First-principles data

Formula & Space group & Theory & Volume [A^3/atom] & measured \\
\hline
InAl4P3As2 & I-4m2 & DFT (PBEsol) & 22.3 & - \\
WIr & P4/mmm & PET-OMat-S (machine-learned potential) & 15.2 & WIr (Pmma): volume = 14.78 Å³/atom (diffraction) \\